DFT results

DFT-r2SCAN gives TaReOs (space group I4mm) a formation energy from the elements of 0.0 eV/atom.
r2SCAN+rVV10 predicts that BaYAuSe₃ (space group Cmcm) has a magnetic moment of 0.0 μB per atom.
DFT-PBEsol predicts that NiPd₆TlH₂ (space group P4/mmm) has a magnetic moment of 0.0 μB per atom.
r2SCAN+U gives Na3SrCrW2ReO12 (space group P2/c) a G-modulus of 108 GPa and a modulus of elasticity in tension of 264 GPa.
DFT-r2SCAN predicts that HfFeCu₂ (space group Fm-3m) has a volume per atom of 14 Å³ per atom.
PBEsol+DMFT at 600 K with a fixed double counting predicts that YMn₂Si₂ (space group I4/mmm) (double counting: fixed, bands: pbesol, kelvin: 600) has a magnetic-ion contribution to the states at the poorer edge of the DMFT gap (0 if there is no gap or a wide band sets it) of 0.00 %.
DFT-r2SCAN gives B33 TiNi (space group Cmcm) a magnetic moment of 0.0 μB per atom.
r2SCAN+rVV10 gives GeSbBr₈ (space group P-1) a ρ of 4.03 g/cm^3, a formation energy with respect to competing phases of 17 meV per atom and a cohesive energy E_c of 2.45 eV/atom.
DFT-r2SCAN predicts that P2O5 (space group Fdd2) has a volume per atom of 13 Å³ per atom. Experiment gives P2O5 (Fdd2) a volume of 12.45 Å³/atom (diffraction).
DFT-r2SCAN predicts that Pd₃Te (space group I-4) has a G-modulus of 12 GPa and a modulus of elasticity in tension of 34 GPa.
DFT-r2SCAN predicts that Rb3AsTeSeS2 (space group P21/c) has a r2SCAN high-frequency relative permittivity of 3.47.
r2SCAN+U gives ZnCoO₂ (space group I-42d) a K_0 of 145 GPa.